Stillinger-Weber (force field) run on CdZnSeTe in Pmm2, -1.6% equibiaxial strain in (100) finished: V/N = 27.5 Å³ per atom
GFN1-xTB (tight binding) run on MoSSe in P-3m1, uniaxial [0001] strain of +4.5% (remark: doubtful: it relaxed to a cell whose proportions differ from the given one's by over 8%) finished: V/N = 19.9 Å³ per atom
GGA-PBEsol run on Tl2Y2S3O in Pm finished: V/N = 23.6 Å³ per atom
PBE+D4 run on GaAlNSb in R3m, 8 GPa finished: V/N = 16.4 Å³ per atom
MACE-MPA-0 (machine-learned potential) run on defect chalcopyrite cadmium gallium telluride finished: V/N = 33.8 Å³ per atom [expt.: volume 31.32 Å³/atom (diffraction)]
GGA-PBE run on Dy2Fe15Co2 in R-3m finished: V/N = 13.3 Å³ per atom
PET-OMat-S (machine-learned potential) run on TiNi3GeSi3 in Pm, +3% biaxial strain in the (001) plane (remark: doubtful: it relaxed to a cell whose proportions differ from the given one's by over 8%) finished: V/N = 13.8 Å³ per atom
GFN1-xTB (tight binding) run on B2NP in Cm, uniaxial [001] strain of +1.2% finished: V/N = 9.9 Å³ per atom
GGA-PBE run on Cd2Be3S4Te in R3m finished: V/N = 20.3 Å³ per atom
SevenNet-l3i5 (machine-learned potential) run on Pb3HfTi2O9 in Cmmm, 2 GPa finished: V/N = 13.0 Å³ per atom
GGA-PBE run on In3GaPSb3 in Pmm2, +2.25% equibiaxial strain in (001) finished: V/N = 32.9 Å³ per atom
GFN1-xTB (tight binding) run on Ga3PAs2 in I-4m2 finished: V/N = 23.5 Å³ per atom